Al3BiO6 (space group R3, No. 146) was studied in SevenNet-0 (machine-learned potential), where its bulk modulus equals 159 GPa.
Within MACE-MPA-0 (machine-learned potential), MoN2W (space group P3m1, No. 156) is found to have a bulk modulus of 203 GPa.
Within SevenNet-0 (machine-learned potential), Be3HgS4 (space group Cm, No. 8) is found to have a bulk modulus of 67 GPa.
Within PBE+D3(BJ), Al4AsP3 (space group Amm2, No. 38) is found to have a bulk modulus of 84 GPa.
O6ReW (space group P4/mmm, No. 123) was studied in PET-OMAD-S (machine-learned potential), where its bulk modulus equals 242 GPa.
Within GGA-PBEsol, GaLu3N4 (space group Pm-3m, No. 221) is found to have a bulk modulus of 190 GPa.
Cd5HgTe6 (space group P3m1, No. 156) was studied in Stillinger-Weber (force field), where its bulk modulus equals 43 GPa.
Within GGA-PBEsol, B2 AlNi (space group Pm-3m, No. 221) is found to have a bulk modulus of 174 GPa. As measured, it has a bulk modulus of 166 GPa.
Within GGA-PBEsol, In4PSb3 (space group P-43m, No. 215) is found to have a bulk modulus of 47 GPa.
Within PET-OMat-S (machine-learned potential), IrNiRu2 (space group P3m1, No. 156) is found to have a bulk modulus of 272 GPa.
Within PET-OMat-S (machine-learned potential), Cu3Ni3Sn2 (space group Pmm2, No. 25) is found to have a bulk modulus of 137 GPa.
Within MACE-MPA-0 (machine-learned potential), pyrite-type As2Pt is found to have a bulk modulus of 141 GPa. When it is measured, the bulk modulus is 224 GPa (cubic pyrite, powder, synchrotron X-ray diffraction in diamond anvil cell).
PdPt3Si4Ti4 (space group P-43m, No. 215) was studied in PET-MAD-S 1.6 (machine-learned potential), where its bulk modulus equals 175 GPa.
Within Stillinger-Weber (force field), Zn4SSeTe2 (space group P3m1) is found to have a bulk modulus of 86 GPa.
Within MACE-MPA-0 (machine-learned potential), Ba2CaTi3O9 (space group Cmm2) is found to have a bulk modulus of 80 GPa.
Within r2SCAN meta-GGA, LiMg (space group P4/mmm, No. 123) is found to have a bulk modulus of 26 GPa.
rock-salt ScN (space group Fm-3m) was studied in GGA-PBEsol, where its bulk modulus equals 213 GPa. Experiment gives it a bulk modulus of 221 GPa (powder, synchrotron XRD in a diamond anvil cell to 53.9 GPa).
NiNbMo2 (space group Fm-3m) was studied in GGA-PBE, where its bulk modulus equals 209 GPa.
L12 Al3Ti (space group Pm-3m, No. 221) was studied in GGA-PBEsol, where its bulk modulus equals 113 GPa. Experiment gives Al3Ti (I4/mmm) a bulk modulus of 97 GPa (ultrasonic pulse echo).
SiZr (space group Fm-3m, No. 225) (on the lattice of ZrAs) was studied in DFT-LDA, where its bulk modulus equals 112 GPa.
Within rigid-ion Morse (force field), GeO6TiZn2 (space group R3, No. 146) is found to have a bulk modulus of 219 GPa.
GaInS2 (space group R3m, No. 160) was studied in PET-OMAD-S+D3(BJ) (machine-learned potential), where its bulk modulus equals 42 GPa.
α-Sn (space group Fd-3m, No. 227) was studied in rVV10, where its bulk modulus equals 35 GPa. Measurements on it find a bulk modulus of 43 GPa (diamond cubic (alpha)).
Sn2GePb (space group Pmm2) was studied in PET-MAD-S 1.6 (machine-learned potential), where its bulk modulus equals 42 GPa.
N3NbTaV (space group P3m1, No. 156) was studied in SevenNet-l3i5 (machine-learned potential), where its bulk modulus equals 209 GPa.
Within GGA-PBEsol, NaKHgTe2 (space group P-4m2) is found to have a bulk modulus of 24 GPa.
Within GFN1-xTB (tight binding), AlGaInP3 (space group P3m1, No. 156) is found to have a bulk modulus of 71 GPa.
AuInPdZr (space group P4mm, No. 99) was studied in PET-OMat-S (machine-learned potential), where its bulk modulus equals 89 GPa.
Ge3SnTe4 (space group C2/m, No. 12) was studied in PET-OMAD-S (machine-learned potential), where its bulk modulus equals 47 GPa. Measurements on Ge3SnTe4 (alloy, R3m) find a bulk modulus of 34 GPa (resonant ultrasound spectroscopy at room temperature).
Within PET-OMat-S (machine-learned potential), CuLiMn2O4 (space group P-1, No. 2) is found to have a bulk modulus of 101 GPa.
Within GGA-PBEsol, wurtzite SZn is found to have a bulk modulus of 80 GPa. Experiment gives it a bulk modulus of 76.4 GPa (single crystal).
CdO (space group P42/mnm) was studied in GGA-PBE, where its bulk modulus equals 82 GPa. As measured, CdO (monteponite, Fm-3m) has a bulk modulus of 148 GPa (isothermal).